Computed values

[vdW-DF] Mn2FeAl3 (space group P4/mmm), (110) surface, 4.0 Å film: vacuum work function = 4.29 eV
[HISS] orthorhombic Sr₂AgGeSi₂ (space group No. 69), Al substitutional on Si (AlSi), 1/8 substitution: near-Fermi-level density of states (DOS, window half-width ≈ 0.4 eV) = 0.173 states/eV per atom
[r2SCAN] orthorhombic Zn₂HfO₄ (space group No. 74), neutral Hf vacancy (VHf), 28 atoms per supercell: total spin moment m_s of the cell = 4.001 μB
[PBEsol] L12 CrPt3 (space group Pm-3m): average volume per atom = 14.4 Å³ per atom [experimental value: volume 14.52 Å³/atom (diffraction)]
[MACE-MPA-0 (machine-learned potential)] Ga3B2P3Sb2 (space group R3m): compression modulus = 78 GPa
[PBEsol+SOC] rock-salt USb, (001)-oriented surface, 9.1 Å thick film: magnetic moment per atom = 1.12 μB/atom
[AM05] BaCuBiSe3 (space group P21/m), (010) surface, 4.2 Å film: ionization potential (IP) = 4.14 eV
[r2SCAN] tetragonal Ta₂Mo (space group No. 139), neutral antisite Ta on the Mo sublattice (TaMo), 27 atoms per supercell: average outward displacement of the defect's nearest neighbors = 0.037 angstrom, maximum host-atom displacement Δr_max = 0.037 angstrom